formula, symmetry, experiment, theory, compression modulus [GPa]
VZn₂, "P6/mmm, No. 191", -, r2SCAN+D4, 112
Co₄LiMo₂N₈Zn, "P-42m, No. 111", -, DFT-r2SCAN, 141
MnCr2O4, Fd-3m, "bulk modulus 199.2 GPa (powder, synchrotron XRD in diamond-anvil cell to 9 GPa)", DFT-r2SCAN, 189
Hf2NbCrC4, R-3m, -, DFT-r2SCAN, 249
F₁₈Mn₇O, "P-1, No. 2", -, r2SCAN+U+rVV10, 18
K3Ta2TcO8F, Cmmm, -, DFT-r2SCAN, 191
Mo₂O₇Si₂, "Fdd2, No. 43", -, r2SCAN+U, 171
HgAs2O6, P-31m, -, r2SCAN+rVV10, 153
AgNbO₃ (silver niobium oxide), "I4₁, No. 80", -, DFT-r2SCAN, 44
AgBi₉Li₂₆, "P-62m, No. 189", -, r2SCAN+rVV10, 28
AgSbO₃ (silver metaantimonate), "C2/m, No. 12", -, DFT-r2SCAN, 99
O₈Pb₅Sn, "P2₁2₁2, No. 18", -, r2SCAN+rVV10, 45
CrFe₉Mn₆Ti₆Zr₂, "R-3m, No. 166", -, DFT-r2SCAN, 113
KMn₂P₂, "I4/mmm, No. 139", -, DFT-r2SCAN, 31
BiIn₂Na, "I4/mmm, No. 139", -, r2SCAN+rVV10, 37
O₄V₃, "I4₁/amd, No. 141", -, r2SCAN+U, 197
MnN (manganese mononitride), "P6₃mc, No. 186", "MnN (I4/mmm): bulk modulus 173 GPa (powder, X-ray diffraction in a diamond anvil cell)", DFT-r2SCAN, 146
BeOs₃Si₂Zr₃, "P-62m, No. 189", -, DFT-r2SCAN, 216
AlCu₈Ti₄Zn₃, "Pm-3m, No. 221", -, DFT-r2SCAN, 148
LiCa2BiO, P4/mmm, -, r2SCAN+rVV10, 59
CrGaO₃PSr₂, "P4/nmm, No. 129", -, DFT-r2SCAN, 99
Au₃HO₈Se₂, "P-1, No. 2", -, DFT-r2SCAN, 17
As₆Be₄Ge₅Po, "F-43m, No. 216", -, DFT-r2SCAN, 72
C₆Si₂TaTi₈Tl, "P-3m1, No. 164", -, DFT-r2SCAN, 185
GeOs₂V, "Fm-3m, No. 225", -, DFT-r2SCAN, 292
PtSb4Si4Te11, P1, -, r2SCAN+rVV10, 25
MgGeO3, R-3c, "MgGeO3 (ilmenite, R-3): bulk modulus 195 GPa", DFT-r2SCAN, 108
Al₃F₇O, "Cmcm, No. 63", -, DFT-r2SCAN, 95
Mg₂P₂O₆·10H₂O, "Cm, No. 8", -, r2SCAN+rVV10, 38
AuF₁₂Sb₂Xe₂, "P-1, No. 2", -, r2SCAN+rVV10, 17
Zn3(PO4)2, P-1, -, DFT-r2SCAN, 93
Cd₄Hg₂Te₇Tl₂, "P4₂nm, No. 102", -, r2SCAN+rVV10, 26